Computed values

Formula & Symmetry & Case & Method & Remark & Result & measured \\
\hline
HfNbN2 & P4/mmm & - & r2SCAN meta-GGA & doubtful & average Fermi velocity 8.186 10⁵ m/s & - \\
SnGe & C2/m & - & DFT (PBE) & doubtful & average Fermi velocity 8.699 10⁵ m/s & - \\
PtTe2 & P-3m1 & +2% biaxial strain in the (10-10) plane, other dimensions held & rev-vdW-DF2 & doubtful & average Fermi velocity 4.832 10⁵ m/s & - \\
L12 FeNi3 & No. 221 & - & LAK & doubtful & average Fermi velocity 4.037 10⁵ m/s & - \\
IrRhCo2 & P3m1 & - & DFT (PBEsol) & - & average Fermi velocity 3.520 10⁵ m/s; spin polarization near the Fermi level 2.03 %; highest spin moment of any atom 1.686 μB; isotropically averaged Drude plasma energy 6.113 eV; basal-plane Drude plasma energy ħω_p 6.496 eV; free-carrier plasma energy in the c direction 5.266 eV & - \\
Si2VW & No. 25 & - & DFT (PBE) & doubtful & average Fermi velocity 3.389 10⁵ m/s & - \\
B1 yttrium monobismuthide & - & - & DFT (PBE) & - & average Fermi velocity 6.954 10⁵ m/s & - \\
InBPSb & Pmm2 & - & DFT-LDA & doubtful & average Fermi velocity 6.417 10⁵ m/s & - \\
MoN2Zr & No. 164 & - & r2SCAN meta-GGA & - & average Fermi velocity 3.430 10⁵ m/s & - \\
ordered Hf0.5Zr0.5N & No. 187 & +1.6% biaxial strain in the (0001) plane & TPSS & doubtful & average Fermi velocity 4.807 10⁵ m/s & - \\
InLi2Sn & No. 225 & at 4 GPa & DFT (PBEsol) & doubtful & average Fermi velocity 11.70 10⁵ m/s & - \\
BaY2Zr & No. 187 & - & PBE+SOC & doubtful & average Fermi velocity 2.384 10⁵ m/s & - \\
CoCuNiPt & No. 47 & - & optB88-vdW & doubtful & average Fermi velocity 2.321 10⁵ m/s & - \\
ordered Ta0.5Nb0.5N & No. 123 & - & SCAN & - & average Fermi velocity 9.056 10⁵ m/s & - \\
InTe & Pm-3m & - & revPBE & - & average Fermi velocity 7.949 10⁵ m/s & - \\
L12 lanthanum tristannide & No. 221 & - & r2SCAN meta-GGA & - & average Fermi velocity 6.625 10⁵ m/s; Voigt–Reuss–Hill shear modulus 29.77 GPa; modulus of elasticity (Hill average) 76.67 GPa; elastic tensor component C11 88.57 GPa; elastic tensor component C12 45.90 GPa; elastic tensor component C44 37.22 GPa & Young's modulus = 64 GPa (nanoindentation), C11 = 70.5 GPa (295 K, inelastic neutron scattering), C12 = 42 GPa (295 K, inelastic neutron scattering), C44 = 33.5 GPa (295 K, inelastic neutron scattering) \\
Pt3Ti & No. 221 & on the lattice of TiCo3 & optB88-vdW & - & average Fermi velocity 3.524 10⁵ m/s & - \\
SeTeTi & No. 156 & on the lattice of PdTeSe & rev-vdW-DF2 & - & average Fermi velocity 2.184 10⁵ m/s & - \\
CrB-type calcium monosilicide & - & at 6 GPa & DFT (PBE) & doubtful & average Fermi velocity 3.422 10⁵ m/s & - \\
AlAsGaN & No. 160 & - & rev-vdW-DF2 & doubtful & average Fermi velocity 8.311 10⁵ m/s & - \\
AsSb & P4/mmm & - & DFT (PBE) & doubtful & average Fermi velocity 13.99 10⁵ m/s & - \\
ordered Rb0.5Li0.5Au & No. 123 & at 2 GPa & PBE+D3(BJ) & doubtful & average Fermi velocity 6.051 10⁵ m/s & - \\
hcp Mg & P63/mmc & at 1.5 GPa & r2SCAN meta-GGA & doubtful & average Fermi velocity 9.191 10⁵ m/s & - \\
Ag2CoAl & P4/mmm & at 2 GPa & DFT (PBEsol) & - & average Fermi velocity 3.131 10⁵ m/s & - \\